Simulation summary

Ni3Cd2Sn in Cm | r2SCAN | mass density: 8.39 g cm⁻³ | decomposition energy (negative if stable): 62 meV atom⁻¹ | E<sub>coh</sub>: 3.27 eV per atom | N(E<sub>F</sub>): 0.41 per eV per atom
tetragonal HfNi<sub>12</sub>In<sub>2</sub>Ga<sub>13</sub> in I-4m2 | r²SCAN+rVV10 | incompressibility: 146 GPa
orthorhombic CaAlCrO<sub>4</sub> in Pnma, (201) surface plane | r2SCAN | surface energy γ: 1.93 J/m²
cubic ordered Hg<sub>0.125</sub>Cd<sub>0.875</sub>Te in F-43m, (110) surface plane | RPBE (remark: relaxed again to a volume 10% larger than its try's) | RPBE adsorption energy of H: 1.19 eV
cubic double perovskite BYNO | HSE06 | calculated E<sub>g</sub>: 4.50 eV [measured: band gap 3.8 eV (powder, diffuse reflectance)]
cubic Au<sub>3</sub>Cd<sub>3</sub>In<sub>4</sub> in Im-3m, ISPIN = 1 | r2SCAN | incompressibility: 73 GPa
trigonal Sc<sub>7</sub>Zr<sub>11</sub>HgB<sub>34</sub>Bi in P3m1 | PBEsol | magnetization M: 0.00 μB/atom
tetragonal Zr<sub>2</sub>VSi<sub>2</sub> in P4/mbm, (100) surface plane | r2SCAN | E<sub>vac</sub> − E<sub>F</sub>: 3.83 eV
orthorhombic Nb<sub>6</sub>O in Fddd, (012) surface plane | r2SCAN | surface energy γ: 2.37 J/m²
cubic scandium tungstate in P2<sub>1</sub>3 | r2SCAN | volume: 19.5 Å3/atom [measured: Sc2W3O12 (Pbcn): volume 18.18 Å³/atom (200 K, diffraction)]
Ca2FeAlO5 in P21/m | r²SCAN+U | magnetization M: 0.00 μB/atom
tetragonal Nb<sub>5</sub>Pd<sub>4</sub>Au<sub>6</sub> in P4<sub>2</sub>/n | r2SCAN | magnetization M: 0.00 μB/atom
monoclinic TbScFe<sub>2</sub>Si<sub>4</sub> in P2<sub>1</sub>/m, (101) surface plane, ISPIN = 1 | r2SCAN | E<sub>vac</sub> − E<sub>F</sub>: 4.06 eV
W3MnIr4 in P2/m | r2SCAN | mass density: 19.55 g cm⁻³ | decomposition energy (negative if stable): 25 meV atom⁻¹ | E<sub>coh</sub>: 7.27 eV per atom | N(E<sub>F</sub>): 0.56 per eV per atom
hexagonal MgTiS<sub>2</sub> in P6<sub>3</sub>/mmc | r2SCAN | mass density: 3.47 g cm⁻³ | decomposition energy (negative if stable): 136 meV atom⁻¹ | E<sub>coh</sub>: 4.60 eV per atom
Ru3Ga in Pmma | LDA | volume: 13.1 Å3/atom
orthorhombic V<sub>4</sub>Mo<sub>3</sub>Tc in Pmmm, (100) surface plane | r2SCAN | surface energy γ: 2.96 J/m²
K2NiF4-type calcium orthogermanate | HSE06 | calculated direct band gap: 5.61 eV
tetragonal BaIrGe in P4/nmm | r2SCAN (remark: the magnetic order is undecided) | magnetization M: 0.12 μB/atom
TiTc2 in I4/mmm | r2SCAN | rigidity modulus: 117 GPa | Young modulus: 303 GPa
CrB-type nickel monoboride | r2SCAN | rigidity modulus: 121 GPa | Young modulus: 317 GPa
Li6CdGe3Te2Se4S4 in P1 | the study of doping limits (r²SCAN, against HSE06's band edges) | n-type dopability limit below the conduction-band minimum (CBM): 0.39 eV | p-type dopability limit above the valence band edge: 1.19 eV | lower of the n-type and p-type doping limits: 0.39 eV
cubic LiBiS<sub>2</sub> in Fd-3m | r²SCAN+rVV10 | volume: 21.3 Å3/atom
monoclinic HfTaSe<sub>4</sub> in P2/m, (001) surface plane | r²SCAN+D4 | E<sub>vac</sub> − E<sub>F</sub>: 4.95 eV